Crystal; Space group; System; Theory; Remark; Result; lab value
PdNiGe; P4/nmm; neutral Ni-on-Pd antisite, 24-atom cell, from the pure elements; PW91; doubtful: it includes the strain energy of another functional's geometry; formation energy E_f 0.50 eV; -
Sc2Ge2Se2S3; P3m1; -; LDA; -; calculated bandgap 0.71 eV; -
TiNbAl6; C2/m; -; PET-OMAD-S (machine-learned potential); -; "G_Hill 86.99 GPa; E_VRH 205.4 GPa; Hill-averaged Poisson ratio 0.181; longitudinal sound velocity vl (polycrystalline) 7.451 km s⁻¹; polycrystalline transverse sound velocity 4.652 km s⁻¹; ΘD (elastic) 610.3 K"; -
NbWSe4; P-6m2; V substituting for W, 1 in 4; GFN1-xTB (tight binding); -; N(E) within ~0.4 eV of EF 0.761 states/eV per atom; -
Ni4As3Bi(100) surface; Imm2; t_film = 5.5 Å; r²SCAN; doubtful: it includes the strain energy of another functional's geometry; E_surf 0.91 J/m2; -
GeSi15; Amm2; neutral Si vacancy (site 3 of 8), 32-atom cell, Si-rich; GGA-PBEsol; -; formation energy E_f 3.07 eV; -
TaWMo; -; thin (100)-oriented layer, around 8 Å in thickness, indices relative to the ordered structure's axes, outermost Mo exchanged for Ti; GGA-PBEsol; -; "mean distance to the closest neighbouring atom 2.614 angstrom; thickness between the outermost atoms 6.235 angstrom; substituent–host nearest-neighbor distance in the film 2.609 angstrom"; -
C15 HfW2; -; V_W⁰ defect, supercell size: 24 atoms; GGA-PBEsol; -; "average outward relaxation of the first-neighbor shell around the defect -0.093 angstrom; maximum displacement of a host atom from its unrelaxed position 0.095 angstrom"; -
ordered Sn0.125Ge0.75Si0.125; P3m1; -; LDA; -; N(E) within ~0.4 eV of EF 0.089 states/eV per atom; -
Au; Im-3m; (001) surface, 8.3 Å film; revPBE; -; N(E) within ~0.2 eV of EF 0.309 states/eV per atom; -
BiSbN2F2; C2/c; freestanding sheet, layer number N = 1; B3LYP; -; calculated minimum vertical band gap 3.368 eV; -
ordered Sn0.5Ge0.5(10-10) surface; P-3m1; 11.3 Å slab, dangling bonds saturated with H; GGA-PBE; doubtful; N(E) within ~0.2 eV of EF 0.049 states/eV per atom; -
ordered Mg0.5Zn0.5O; Cm; N_O defect (site 5 of 6), 8.33% N substitution; GGA-PBE; -; "M_tot per cell 0.999 μB; maximum atom-resolved spin moment 0.489 μB"; -
CoCuSi2; Pmn21; (100) surface, 8.5 Å film; GGA-PBEsol; -; "mean distance to the closest neighbouring atom 2.250 angstrom; extent of the slab's atomic coordinates along the surface normal 6.805 angstrom; minimum nearest-neighbour distance 2.194 angstrom"; -
Cd3SSeTe; P3m1; As_S defect (site 2 of 2), 1/6 substitution; GGA-PBE; -; calculated gap between the highest occupied and lowest unoccupied levels 0.000 eV; -
ordered InP0.2As0.8(11-20) surface; R3m; t_film = 6.5 Å; GGA-PBE; -; IP 4.97 eV; -
ordered AlSe0.75S0.25; P3m1; Sn_Al defect (site 4 of 4), 6.25% Sn substitution; PBE+D3(BJ); doubtful: the moment doesn't fit the electron count, so bands are partly filled on this k-mesh; "calculated maximum bandgap in the neighbourhood of the Fermi energy 0.925 eV; calculated gap between the highest occupied and lowest unoccupied levels 0.000 eV"; -
Ga2AlP2As; P3m1; Si substituting for P (next to 3 Al and 1 Ga), 1 in 8; GGA-PBE; -; substitution energy E_sub 2.15 eV; -
rock-salt SnTe(110) surface; Fm-3m; t_film = 9.1 Å; GGA-PBE; -; E_surf 0.19 J/m2; -
HfTe5; Cmcm; -; PBE+D3(BJ); -; "cell parameter a 3.952 angstrom; cell length b 14.26 angstrom; unit cell dimension c 13.51 angstrom; ρ 7.123 g/cm3; mean distance to the closest neighbouring atom 2.886 angstrom; average interlayer distance d 7.128 angstrom"; a = 3.974, b = 14.492, c = 13.73 Å (diffraction, on the paper's own axes), density 6.806 g/cm³ (298 K, pycnometry)
Ba2HfPbO6; P4/mmm; -; HSE; -; calculated bandgap 1.48 eV; -
Al2InB3Sb3As3; Cm; -; r²SCAN; -; average volume per atom 21.7 Å3/atom; -
TiTaAl4; P2/m; (100) surface, 6.0 Å film; GGA-PBE; -; work function φ 4.18 eV; -
Re3Ni; -; thin (0001)-oriented layer, roughly 9 angstroms thick; MS2; -; N(E) within ~0.2 eV of EF 0.562 states/eV per atom; -
rhombohedral WS2; -; freestanding sheet, 2L; rev-vdW-DF2; -; "mean distance to the closest neighbouring atom 2.416 angstrom; thickness between the outermost atoms 9.363 angstrom; average interlayer distance d 6.209 angstrom"; -
ZrTi3B8; P6/mmm; -; GGA-PBE; -; calculated bandgap 0.00 eV; -
GaIn2NAs2; I-4m2; (100) surface, 6.0 Å film; SevenNet-l3i5 (machine-learned potential); -; E_surf 0.60 J/m2; -
Ti2CSn MAX phase; P6_3/mmc; B_C defect, +1.6% biaxial strain in the (0001) plane (indexed on the ordered cell), 12.5% B doping; GGA-PBE; -; N(E) within ~0.4 eV of EF 0.465 states/eV per atom; -
Li4CdP2; R-3m; -; BLYP; -; "elastic stiffness constant C13 8.24 GPa; elastic stiffness constant C33 87.07 GPa; elastic stiffness constant C44 8.68 GPa; Hill-averaged Poisson ratio 0.251"; -
6H-SiC; P6_3mc; Si_C⁰ defect (site 1 of 3), carbon-rich, 48 atoms/cell; GGA-PBEsol; -; formation energy E_f 5.13 eV; -
W2TiVO8; Immm; neutral antisite vanadium on the W sublattice, supercell size: 36 atoms, reference: pure elements; GGA-PBE; not the ground state; formation energy E_f -1.24 eV; -
NaGaSiGeO6; C2; -; revPBE+D3(BJ); -; average electron effective mass 0.39 mₑ; -